Simulation summary

We ran r²SCAN on Te replacing Sb (Te_Sb) (site 3 of 4) in GaAl4AsSb4 (space group R3m) (site fraction 1/28) (remark: doubtful) and found that its substitutional energy is -0.07 eV.

When AlB2-type tungsten diboride (space group P6/mmm) is calculated with LDA, the near-Fermi-level density of states (DOS, window half-width ≈ 0.4 eV) is 0.420 states/eV per atom.

We ran HSE on In replacing Cd (In_Cd) in CdHg3STe3 (space group Amm2) (site fraction 1/4) and found that its substitutional energy is 0.74 eV.

When CeCo2Ge2 (space group I4/mmm) is calculated with PBEsol+SOC, the near-Fermi-level density of states (DOS, window half-width ≈ 0.2 eV) is 1.525 states/eV per atom, the largest atomic spin magnetic moment is 0.370 μB and the largest orbital moment magnitude on any atom is 0.034 μB.

When the (10-10) facet of Sc4RuZnGa2 (space group R-3m) (4.0 Å slab) is calculated with HSE, the theoretical E_g is 0.00 eV.

When Y3Zn2Ga (space group C2/m) is calculated with GGA-PBEsol, the near-Fermi-level density of states (DOS, window half-width ≈ 0.4 eV) is 0.789 states/eV per atom, the isotropic shear modulus μ (Hill approximation) is 38.67 GPa, the VRH-averaged elastic modulus E is 97.87 GPa, the ν_H is 0.265, the v_L (polycrystal) is 4.528 km s⁻¹ and the aggregate shear-wave velocity V_S is 2.559 km s⁻¹.

When zirconium diselenide (space group P6_3/mmc) is calculated with HSE06+D3(BJ), the theoretical largest E_g near the Fermi energy is 0.501 eV and the theoretical energy gap between occupied and unoccupied states is 0.501 eV. As measured, ZrSe2 (1T, P-3m1) has a band gap of 1.2 eV.

When Mg replacing Ag (Mg_Ag) in CsAgTeS3 (space group P2_1/c) (site fraction 1/4) is calculated with r2SCAN+rVV10, the largest atomic spin magnetic moment is 0.078 μB.

We ran AM05 on the (11-20) facet of titanium monosulfide (space group P6_3/mmc) (8.0 Å slab) and found that its near-Fermi-level density of states (DOS, window half-width ≈ 0.2 eV) is 0.842 states/eV per atom.

We ran PET-OMat-S (machine-learned potential) on a neutral P-on-In antisite (P_In) (site 1 of 7) in In7N2PAs4 (space group Imm2) (28-atom supercell, referenced to the pure elements) and found that its E_form is 0.31 eV.

When ordered Y2Se2.5Te0.5 (space group C2/m) is calculated with HSEsol, the theoretical largest E_g near the Fermi energy is 0.919 eV and the theoretical energy gap between occupied and unoccupied states is 0.919 eV.

When the (11-20) facet of CaPdCuZn (space group R3m) (6.4 Å slab) is calculated with vdW-DF-C09 (remark: doubtful), the near-Fermi-level density of states (DOS, window half-width ≈ 0.2 eV) is 0.376 states/eV per atom.

When a neutral Zn-on-La antisite (Zn_La) in La2AgZn4Ge3 (space group P-4m2) (30-atom supercell) is calculated with r²SCAN, the near-Fermi-level density of states (DOS, window half-width ≈ 0.4 eV) is 0.261 states/eV per atom.

We ran HISS on Cl replacing Br (Cl_Br) in Ca3Cu2O4Br2 (space group I4/mmm) (25% Cl doping) and found that its near-Fermi-level density of states (DOS, window half-width ≈ 0.4 eV) is 0.115 states/eV per atom.

When a (10-11) film of PtAg2 (~11 Å thick ({511} of the parent cubic lattice), outermost Ag replaced by Au) is calculated with HSE, the work function φ is 5.06 eV.

When the (001) facet of LiPoO2Br (space group P2_1/m) (14.4 Å slab) is calculated with r²SCAN, the E_vac − E_VBM is 6.01 eV.